DFT results

With PBE, we obtain for a two-dimensional structure of C (in-plane strain: +2.4%, biaxial) a lowest optical-branch frequency at the BZ center (negative for an imaginary mode) of 873.5 1/cm.

Calculations on ordered ZnS₀.₇₅Se₀.₂₅ [P3m1, no. 156] (-1% strain applied along the [0001] axis) with PBE yield a computed minimum direct energy gap of 1.894 eV.

With PBE, we obtain for NiBr₂ [R3̄m, no. 166] a largest local spin magnetic moment μ_spin of 1.403 μ_B. When it is measured, the ordered moment is 2 μB (CdCl2 type, for Ni).

With PBE, we obtain for ZnGeN2 [R3m] a G_VRH of 74.24 GPa, a VRH Young's modulus of 190.2 GPa, a c11 of 260.6 GPa, a c12 of 106.8 GPa, a c13 of 69.45 GPa and a c33 of 289.8 GPa.

Calculations on Ga₅Sb₄Bi [R3m, no. 160] with PET-OMat-S+D3(BJ) (machine-learned potential) yield a volume of 29.5 Å3/atom.

With PBEsol, we obtain for MnFePt3Ni3 [P-4m2] an enthalpy of formation of -0.19 eV per atom.

With PBEsol, we obtain for ordered PtCd₀.₅Zn₀.₅ [P4/mmm, no. 123] a unit-cell parameter a of 2.902 Å, a unit-cell edge length c of 7.245 Å, a ρ_calc of 15.46 g/cm3 and an average nearest-neighbor distance of 2.682 Å. Experimentally, PtCd0.5Zn0.5 (P4/mmm) has a = 2.9, c = 7.24 Å (Guinier powder diffraction).

Calculations on In₃BP₄ [P4̄3m, no. 215] (under 2 GPa pressure) with PET-MAD-S 1.6 (machine-learned potential) yield a volume of 20.9 Å3/atom.

With PBE, we obtain for ordered Hf₀.₅Ti₀.₅SiO₄ [Immm, no. 71] an electron effective mass m* of 0.80 m_e.

With WC, we obtain for NiTi₂ [Fm3̄m, no. 225] a volume of 16.0 Å3/atom. Measurements on NiTi2 (Fd-3m) find a volume of 14.94 Å³/atom (diffraction).

Calculations on Cs₂AgCrCl₆ [P3̄m1, no. 164] with PBE yield a lowest optical-branch frequency at the BZ center (negative for an imaginary mode) of 37.76 1/cm.

Calculations on ordered ZnSe₀.₂₅Te₀.₇₅ [P3m1, no. 156] with PBEsol (remark: doubtful) yield a total (electronic + ionic) dielectric constant of 11.2.

Calculations on BaSrOSe [P4/mmm] with PBE yield a computed electronic band gap of 1.73 eV.

With AM05, we obtain for AuAg₃ [P6̄m2, no. 187] an enthalpy of formation of -0.02 eV per atom.

With vdW-DF2, we obtain for Ti₃VB₄ [Pm, no. 6] ((001)-plane biaxial strain: +2%) a density of states within about 0.2 eV of the Fermi energy of 0.560 states/eV per atom, a strain-induced change in total energy of 12.24 meV atom⁻¹ and an average of the two in-plane principal stresses (tension taken as positive) of 8.333 GPa.

With r2SCAN, we obtain for GeCSi₆ [R3, no. 146] ((0001)-plane biaxial strain: -2%) a volume of 15.7 Å3/atom.

Calculations on Cs₂Ni₄O₇ [P3̄1m, no. 162] with r2SCAN yield a total magnetic moment per atom of 0.00 μB per atom.

With PBE, we obtain for GeSiN2O [Cm] (+1.5% uniaxial strain along [010]) a strain-induced change in total energy of 1.849 meV atom⁻¹ and an axial stress under uniaxial loading (tensile positive) of 3.197 GPa.

Calculations on cubic TiO₂ [Fm3̄m, no. 225] with r2SCAN yield a volume of 9.2 Å3/atom. When TiO2 (P42/mnm) is measured, the volume is 10.38 Å³/atom (diffraction).

With SCAN, we obtain for cubic PbZrO3 [Pm-3m] (remark: doubtful: it includes the strain energy of another functional's geometry) a total energy with respect to the I4/m structure of -4.59 meV atom⁻¹.

Calculations on WC-type MoC (under 12 GPa pressure) with PET-OMat-S (machine-learned potential) (remark: without LO-TO splitting) yield a highest phonon wavenumber at q = 0 (without LO–TO splitting) of 616 1/cm.

Calculations on Ni₂TeCS₂ [P2₁, no. 4] (+1% (001) biaxial strain, out-of-plane dimension fixed) with PBE yield an average nearest-neighbor distance of 2.032 Å, a d_min(C–first shell) of 1.706 Å and a maximum first-shell bond length around carbon of 2.103 Å.

With SevenNet-0 (machine-learned potential), we obtain for ordered BaZr₀.₅Ti₀.₅O₃ [Fm3̄m, no. 225] a volume of 14.2 Å3/atom.

With PET-OMAD-S+D3(BJ) (machine-learned potential), we obtain for ordered In₀.₇₅Ga₀.₂₅Te₀.₅Se₀.₅ [P3m1, no. 156] a lowest optical-branch frequency at the BZ center (negative for an imaginary mode) of 21.94 1/cm.